With r2SCAN+rVV10, we obtain for C4H8AgNO2S in P2_12_12_1, orthorhombic a bulk modulus of 22 GPa.
Calculations on GdHg in Pm-3m, cubic with r2SCAN meta-GGA yield a bulk modulus of 68 GPa.
Calculations on PrCu3Ru4O12 in Im-3 with r2SCAN meta-GGA yield a bulk modulus of 236 GPa.
Calculations on VNi5 in Cmmm, orthorhombic with r2SCAN meta-GGA yield a bulk modulus of 231 GPa.
Calculations on Ca9Al4 in I4/m, tetragonal with r2SCAN meta-GGA yield a bulk modulus of 29 GPa.
With r2SCAN meta-GGA, we obtain for Sc4Ru5Al in P4/mmm, tetragonal a bulk modulus of 160 GPa.
With r2SCAN meta-GGA, we obtain for Zr2NbAl2 in P4/mbm, tetragonal a bulk modulus of 116 GPa.
Calculations on Ba3Fe2MoO9 in P-3m1, trigonal with r2SCAN+U yield a bulk modulus of 144 GPa.
Calculations on CoMn2Te4 in C2/m with r2SCAN meta-GGA yield a bulk modulus of 57 GPa.
Calculations on Ca2AgGe2Si in Fmmm, orthorhombic with r2SCAN meta-GGA yield a bulk modulus of 62 GPa.
Calculations on KAl(NH2)4 in C2221 with r2SCAN meta-GGA yield a bulk modulus of 17 GPa.
With r2SCAN+rVV10, we obtain for SrSn5Se6 in C2/m a bulk modulus of 51 GPa.
With r2SCAN meta-GGA, we obtain for AuO in C2/c, monoclinic a bulk modulus of 76 GPa.
With r2SCAN meta-GGA, we obtain for Li2MnSnS4 in Pna21 a bulk modulus of 39 GPa.
Calculations on AuAlSe2 in Ibam, orthorhombic with r2SCAN+rVV10 yield a bulk modulus of 28 GPa.
Calculations on SrCo2GeAs in I4mm, tetragonal with r2SCAN meta-GGA yield a bulk modulus of 69 GPa.
With r2SCAN meta-GGA, we obtain for Zr2Al3 in P4/m, tetragonal a bulk modulus of 107 GPa.
Calculations on Y2Ni3AuGe4 in P-4m2 with r2SCAN meta-GGA yield a bulk modulus of 129 GPa.
Calculations on vacancy-ordered double perovskite Rb2ZrCl6 in Fm-3m with r2SCAN+rVV10 yield a bulk modulus of 18 GPa.
Calculations on La2MnO5 in P21/c with r2SCAN+U yield a bulk modulus of 135 GPa.
Calculations on Ba2ZrSe2S2 in I4/mmm, tetragonal with r2SCAN+rVV10 yield a bulk modulus of 59 GPa.
Calculations on Mg3V5O4(BO3)4 in P1, triclinic with r2SCAN+U yield a bulk modulus of 159 GPa.
With r2SCAN meta-GGA, we obtain for ordered Hf1.5Ti0.5CSe in P3m1, trigonal a bulk modulus of 167 GPa.
Calculations on Si2BP in I-42d, tetragonal with r2SCAN meta-GGA yield a bulk modulus of 126 GPa.
Calculations on Ba2MgScSe5 in Cmc2_1, orthorhombic with r2SCAN+rVV10 yield a bulk modulus of 40 GPa.
Calculations on BaYCoMnO5 in Cm, monoclinic with r2SCAN+U yield a bulk modulus of 141 GPa.
With r2SCAN meta-GGA, we obtain for CoPd3Al6 in P3m1 a bulk modulus of 144 GPa.
Calculations on Er2Ru3Ge5 in Ibam, orthorhombic with r2SCAN meta-GGA yield a bulk modulus of 152 GPa.
With r2SCAN meta-GGA, we obtain for Tm5Re2O12 in C2/m a bulk modulus of 190 GPa.
Calculations on ZrTiO4 in P21/c with r2SCAN meta-GGA yield a bulk modulus of 219 GPa. In the lab, ZrTiO4 (columbite-type (alpha-PbO2), disordered cations, Pbcn) shows a bulk modulus of 144 GPa (ceramic, 300 K, high-pressure x-ray diffraction).
With r2SCAN meta-GGA, we obtain for CsH3Se2O8 in P2_1/c, monoclinic a bulk modulus of 14 GPa.
With r2SCAN meta-GGA, we obtain for BaAlGe in P6_3/mmc, hexagonal a bulk modulus of 48 GPa.